Compound & Space group & System & Theory & Remark & Result & lab value \\
\hline
BiCuNi$_{2}$O$_{6}$ & No. 146 & - & r²SCAN+U+rVV10 & - & largest atomic moment 1.70 μB; lead of parallel spins over the best other order -84 meV per magnetic atom & - \\
YSc(BO$_{3}$)$_{2}$ & No. 148 & - & diffusion Monte Carlo on cohesion (with LDA's fixed nodes, against r²SCAN) & - & correction by diffusion Monte Carlo to the cohesive energy -0.02 eV per atom & - \\
Ta$_{2}$Co$_{9}$Si & No. 164 & double counting: fixed, bands: r2scan, kelvin: 600 & r²SCAN+DMFT at 600 K with a fixed double counting, paramagnetic & - & paramagnet's gap by DMFT 0.0 eV; mass enhancement by DMFT 1.43; paramagnet's largest lasting local moment along one axis by DMFT 0.21 μB; largest instantaneous local moment along one axis by DMFT 1.42 μB & - \\
Ti$_{2}$NbMo & No. 44 & - & r2SCAN & - & density 7.07 g/cm³; energy above competing phases 88 meV/atom; cohesive energy 5.34 eV/atom; states at Fermi level 1.49 per eV per atom & - \\
NiRh$_{4}$In$_{3}$ & No. 229 & (110) facet & PBEsol & - & surface energy 1.60 J/m² & - \\
CsNa$_{2}$YAl$_{2}$V$_{8}$Si$_{14}$O$_{46}$ & No. 1 & - & r²SCAN+U+rVV10 & the magnetic order is undecided & largest atomic moment 1.56 μB; magnetisation 0.04 T; lead of parallel spins over the best other order -8 meV per magnetic atom & - \\
FeRhO2(SO4) & C222 & - & r²SCAN+U+rVV10 & - & density 3.81 g/cm³ & - \\
MoBe$_{3}$ & No. 221 & - & r2SCAN & - & density 5.09 g/cm³; cohesive energy 4.48 eV/atom; states at Fermi level 0.176 per eV per atom & - \\
Gd$_{2}$Zn$_{2}$O$_{5}$ & No. 29 & - & r2SCAN & - & calculated band gap 1.63 eV & - \\
Cu$_{2}$AgIn$_{3}$ & No. 42 & - & r2SCAN & - & energy of formation 0.01 eV per atom & - \\
ordered CdCr$_{2}$Te$_{0.5}$S$_{3.5}$ & No. 160 & (02$\bar{2}$1) facet & r2SCAN & may be polar & surface energy 0.76 J/m² & - \\
MoGeBi & No. 139 & - & r²SCAN+rVV10 & - & energy of formation 0.10 eV per atom & - \\
tetratitanium heptaoxide & No. 1 & - & r²SCAN+U & - & volume 10.8 Å³ per atom & Ti4O7 (P-1): volume 10.57 Å³/atom (diffraction) \\
Ca$_{2}$ZrSe$_{4}$ & No. 65 & - & the learned potential PET-MAD, at its own relaxed structure and not DFT's & - & volume in a learned potential, at its own relaxed structure 28.19 Å³ per atom; formation energy in a learned potential, at its own relaxed structures -1.979 eV per atom; energy above rivals in a learned potential, at its own relaxed structures 24 meV per atom & - \\
FeGa$_{2}$Ge & No. 136 & - & r2SCAN & - & volume 15.8 Å³ per atom & - \\
MgCoAl & Imma & - & PBEsol & - & volume 14.4 Å³ per atom & - \\
CaCoN & P42/mmc & j: 0.3, double counting: fixed, bands: pbesol, kelvin: 600 & PBEsol+DMFT at 600 K with J = 0.3 eV and a fixed double counting, paramagnetic & - & paramagnet's gap by DMFT 0.0 eV; mass enhancement by DMFT 1.90; electronic heat capacity coefficient γ by DMFT, per formula unit 16.4 mJ/(mol K²); paramagnet's largest lasting local moment along one axis by DMFT 0.47 μB; largest instantaneous local moment along one axis by DMFT 1.40 μB & - \\
diarsenic tritelluride & No. 167 & - & r²SCAN+D4 & - & volume 29.8 Å³ per atom & As2Te3 (C2/m): volume 28.35 Å³/atom (300 K, diffraction) \\
Sr2In3N2 & Immm & - & r2SCAN & - & volume 21.1 Å³ per atom & - \\
GeTaO$_{4}$ & No. 42 & - & r2SCAN & - & density 7.04 g/cm³; energy above competing phases 20 meV/atom; cohesive energy 6.33 eV/atom & - \\
CsMnIrH$_{6}$ & No. 198 & - & r2SCAN & - & density 5.24 g/cm³; energy above competing phases -51 meV/atom; cohesive energy 3.11 eV/atom & - \\
HgNi5O6 & R-3m & - & r²SCAN+U & - & bulk modulus 185 GPa & - \\
LiFe$_{3}$PdGa$_{3}$Al$_{2}$ & No. 129 & - & PBEsol & - & energy of formation -0.38 eV per atom & - \\
Ni$_{2}$N$_{3}$O$_{3}$F$_{7}$ & No. 1 & - & r²SCAN+rVV10 & - & net moment 0.00 μB per atom & - \\